Calculated properties

At the HSE (33% exact exchange) with charged-cell correction level, beryllium-doped GaP containing 24 mol% GaAs, with a dopant concentration of 10^17.25 cm⁻³, after growth in 10^−1 bar of hydrogen at 800 °C and anion share 0.4 followed by annealing at 550 °C shows an E_A − E_V of 0.0347 eV. At the drift-diffusion with HSE06 capture coefficients and radiative matrix elements, and fixed Auger coefficients level, 4-nm-thick Ba-doped Ga23In13N36 shows an internal QE at a drive current density of 1000 A/cm² of 27.0 %. According to DFT (r2SCAN), ZnMg3O4 (I4/mmm) has an E_form of -2.6 eV/atom. At the DFT (r2SCAN) level, PdDySi (Pnma) shows a volume of 19 A^3/atom. At the DFT (r2SCAN) level, double perovskite NbScCa2O6 shows a density ρ of 4.28 g cm⁻³, an energy relative to competing phases of -25 meV atom⁻¹ and a cohesive energy of the solid of 6.59 eV/atom. At the PBEsol rigid separation level, the TiN/2.6 nm HfO2/0.4 nm SiO2 gate stack (cap plane: 1 Y, O plane: 2 N) shows a work of separation W_sep of 7.31 J/m². According to DFT (r2SCAN), beta-NiZrH(010) (Cmcm) (nonmagnetic calculation) has a work function φ of 3.6 eV. At the r2SCAN+rVV10 level, LN-type SnZnO3 shows a magnetic moment per atom of 0.0 μB/atom. At the hybrid DFT (HSE06) level, RhTmS3 (R-3) (remark: 4f levels left out) shows a computed smallest valence-to-conduction band separation at the same k-point of 1.78 eV. According to DFT (r2SCAN), Na8(O2)(PO4)2 (C2/m) has an E_form of -2.1 eV/atom. At the DFT (r2SCAN) level, Ga2SrS4 (Cccm) shows an E_form of -1.4 eV/atom. At the r2SCAN+rVV10 level, Yb3Na2 (P-3m1) (nonmagnetic calculation) shows a volume of 36 A^3/atom. At the DFT (r2SCAN) level, cubic perovskite MgTlF3(211) shows a surface energy of 0.6 J/m². At the DFT (r2SCAN) level, AlRhAcSi2(100) (I4mm) shows a work function φ of 3.7 eV. At the r2SCAN level, AlP doped to 10^16.4 cm⁻³ with cadmium, grown at 550 °C in 10^−3.5 bar of hydrogen with the anion chemical potential a fraction 0.8 of the way from the anion-poor to the anion-rich limit, and subsequently annealed at 350 °C (remark: an upper limit) shows a log₁₀ of the concentration of compensating charges in cm⁻³ of 12. At the r2SCAN+rVV10 level, Pt2Ga3 (P-3m1) shows an E_form of -0.6 eV/atom. At the band alignment (HSE06, as a correction to r2SCAN+rVV10) level, SnGaCuSe4(100) (I-4) (against: TiO2) shows an electron barrier height Φ_e from rutile-phase TiO2 at the lowest-energy face calculated with HSE06 of 0.00 eV, an energy barrier for hole transfer from rutile-phase TiO2 calculated with HSE06 of -1.98 eV and a HSE06 minimum band offset relative to rutile TiO2 of -1.98 eV. At the DD-r2SCANH with spin-orbit coupling level, BiPO4 (P21/m) shows a computed electronic band gap of 5.8 eV. In the lab, BiPO4 (P21/m) shows an optical gap of 4.2 eV (from a Tauc plot for an indirect gap, at an unstated temperature, by diffuse reflectance, on a powder). According to PBEsol, C: diamond with 4 H added, in charge state −1, structure 424cf7 has an E − E_start of -3.76 eV. According to DFT (r2SCAN), L1₀-ordered AuAg(101) has a work function φ of 4.8 eV. According to HSE06+D3, Sn2TlO2Br (Cmcm) has a computed electronic band gap of 2.5 eV. At the DFT (r2SCAN) level, the (111) surface of RhCu7 (Fm-3m) shows a r²SCAN adsorption energy E_ads of molecularly adsorbed CH4 of -0.13 eV and a r2SCAN dissociative adsorption energy of CH4 (adjacent fragments) of 0.23 eV. At the DFT-PBE level, LaTe (Pm-3m) shows a magnetic moment per atom of 0.2 μB/atom. According to PBEsol, Si: silicon with 1 B, 1 P and 1 H added, and 1 Si removed, in charge state +1, structure b6b2bb has an E − E_start of -0.28 eV. According to DFT (r2SCAN), Na2Ca3S4 (R-3m) has a magnetic moment per atom of 0.0 μB/atom. At the hybrid DFT (HSE06) level, PbKBr3 (R-3) shows a computed smallest valence-to-conduction band separation at the same k-point of 4.33 eV. At the DFT (r2SCAN) level, Be3Sb2O6 (I-43m) shows a density ρ of 4.70 g cm⁻³, an energy relative to competing phases of 90 meV atom⁻¹ and a cohesive energy of the solid of 5.22 eV/atom. According to HSE06+D3, YBi2O4F (R-3m) has an E_form of -2.3 eV/atom. According to r2SCAN, GaN, doped with 10^19 cm⁻³ Mg, grown at 700 °C with anion share 1 and 10^0 bar of hydrogen (remark: hydrogen from H2 or its compound with the anion, whichever gives it the lower chemical potential) has a Fermi energy ε_F at a temperature of 300 K of 0.126 eV and an E_A − E_V of 0.218 eV. At the HSE (25% exact exchange in Si, 33% in Ge) defect energies with mass action level, 10^19.8 cm⁻³ Ga-doped germanium grown at a temperature of 820 °C (remark: an upper limit) shows a log₁₀ of the concentration of compensating charges in cm⁻³ of 12. At the rev-vdW-DF2 level, TiAu2PdO6 (C2/m) shows a density ρ of 8.53 g cm⁻³ and an energy relative to competing phases of 103 meV atom⁻¹. At the DFT (r2SCAN) level, TiMgO2 (P63/mmc) shows a density ρ of 4.63 g cm⁻³, an energy relative to competing phases of 53 meV atom⁻¹ and a cohesive energy of the solid of 5.85 eV/atom.